{"compound": "rhombohedral Sn₂GeSi₂", "space_group": "No. 160", "system": "under biaxial strain of +1% in the (0001) plane", "method": "GFN1-xTB (tight binding)", "E_strain [meV/atom]": 1.837, "mean in-plane stress (negative in compression) [GPa]": 1.107}
{"compound": "InVP2Cl2", "space_group": "Pm", "system": "-0.5% biaxial strain in the (100) plane", "method": "DFT (LDA)", "magnetization M [Bohr magnetons per atom]": 0.33}
{"compound": "hexagonal WMoS₄", "space_group": "No. 187", "method": "rev-vdW-DF2", "elastic stiffness constant C33 [GPa]": 52.82, "elastic stiffness constant C44 [GPa]": 17.09, "polycrystalline Poisson's ratio ν (Hill average)": 0.212}
{"compound": "orthorhombic GeHf₂O₆", "space_group": "No. 21", "method": "DFT-PBE", "me* [m_0]": 0.65}
{"compound": "rhombohedral MgGeO₃", "space_group": "No. 155", "system": "under biaxial strain of +2.4% in the (0001) plane", "method": "rigid-ion Morse (force field)", "cell volume per atom [Å^3/atom]": 10.1, "experiment": "unstrained MgGeO3 (C2/c): volume 10.88 Å³/atom (293 K, diffraction)"}
{"compound": "tetragonal V₂O₅", "space_group": "No. 139", "method": "DFT-PBE", "enthalpy of formation [eV/atom]": -2.03, "experiment": "V2O5 (orthorhombic, Pmmn): formation enthalpy -1551 kJ/mol, or -2.296 eV/atom (298 K)"}
{"compound": "hexagonal TiNbCN", "space_group": "No. 187", "method": "DFT-PBEsol", "density of states within about 0.2 eV of the Fermi energy [states/eV per atom]": 0.452, "mean magnitude of the group velocity on the Fermi surface [10⁵ m/s]": 5.163}
{"compound": "trigonal Cd₂STe", "space_group": "No. 156", "system": "1.5 GPa", "method": "DFT-PBE", "cell volume per atom [Å^3/atom]": 30.0}
{"compound": "monoclinic Sc₃GaN₄", "space_group": "No. 6", "method": "DFT-PBE", "cell volume per atom [Å^3/atom]": 13.1}
{"compound": "NiAs-type CrSb", "system": "10 GPa", "method": "SevenNet-l3i5 (machine-learned potential)", "cell volume per atom [Å^3/atom]": 18.7, "experiment": "CrSb (P63/mmc) at ambient pressure: volume 19.88 Å³/atom (diffraction)"}
{"compound": "hexagonal La₂HfN₂Te₂", "space_group": "No. 187", "method": "DFT-PBE", "enthalpy of formation [eV/atom]": -1.00}
{"compound": "BiMnO3", "space_group": "Pm-3m", "method": "DFT (LDA)", "spin polarisation in the vicinity of the Fermi level [%]": 0.52, "maximum spin magnetic moment on a single atom [μ_B]": 3.626, "experiment": "BiMnO3 (monoclinic perovskite, C2): ordered moment 3.2 μB (for Mn, 20 K, neutron powder diffraction)"}
{"compound": "cubic MgTe", "space_group": "No. 216", "method": "GW (G₀W₀@PBE)", "calculated minimum direct band gap [eV]": 3.576, "experiment": "band gap 3.5 eV (quoted in the Experimental column of Table 1)"}
{"compound": "hexagonal MoN", "space_group": "No. 194", "system": "under biaxial strain of -1% in the (0001) plane", "method": "DFT-PBEsol", "density of states within about 0.2 eV of the Fermi energy [states/eV per atom]": 0.366, "E_strain [meV/atom]": 4.668, "mean in-plane stress (negative in compression) [GPa]": -7.824}
{"compound": "4H-ZnSe", "method": "DFT-PBEsol", "remark": "without LO-TO splitting", "top zone-centre optical mode [1/cm]": 237, "experiment": "ZnSe (zinc blende, F-43m): highest zone-centre phonon 205 cm⁻¹ (powder, 300 K, Raman scattering)"}
{"compound": "Pd5NiTe6", "space_group": "P-3m1", "system": "-2.25% uniaxial strain along [0001]", "method": "DFT-PBE", "length of lattice vector a [angstrom]": 4.214, "c [angstrom]": 16.61, "calculated density [g/cm3]": 8.816, "average nearest-neighbor distance ⟨dNN⟩ [angstrom]": 2.758, "shortest center-to-vertex distance in the Ni coordination polyhedron [angstrom]": 2.659, "maximum distance from Ni to its first-shell neighbors [angstrom]": 2.728}
{"compound": "orthorhombic Sn₅ZnO₆", "space_group": "No. 25", "system": "under uniaxial strain of +2% in the [010] direction", "method": "PBE+D3(BJ)", "cell volume per atom [Å^3/atom]": 17.3}
{"compound": "orthorhombic Pb₃SSeTe", "space_group": "No. 44", "method": "PBE0@PBE", "calculated minimum direct band gap [eV]": 1.741}
{"compound": "monoclinic Fe₃CoNi₂", "space_group": "No. 12", "method": "SevenNet-0 (machine-learned potential)", "cell volume per atom [Å^3/atom]": 11.3}
{"compound": "HfNb2TiSi8", "space_group": "Cm", "method": "DFT (r2SCAN)", "density of states within about 0.4 eV of the Fermi energy [states/eV per atom]": 0.373}
{"compound": "hexagonal CdMg₇", "space_group": "No. 187", "method": "DFT (r2SCAN)", "remark": "doubtful", "density of states within about 0.2 eV of the Fermi energy [states/eV per atom]": 0.282}
{"compound": "tetragonal Pb₂NbZrO₆", "space_group": "No. 123", "system": "fixed Pb₂NbTiO₆ cell", "method": "DFT (r2SCAN)", "density of states within about 0.2 eV of the Fermi energy [states/eV per atom]": 0.322}
{"compound": "cubic PdCd₃", "space_group": "No. 221", "method": "AM05", "density of states within about 0.2 eV of the Fermi energy [states/eV per atom]": 0.305, "mean magnitude of the group velocity on the Fermi surface [10⁵ m/s]": 12.17}
{"compound": "AlB5N6", "space_group": "Cm", "system": "at 16 GPa", "method": "DFT-PBEsol", "calculated bandgap [eV]": 4.33}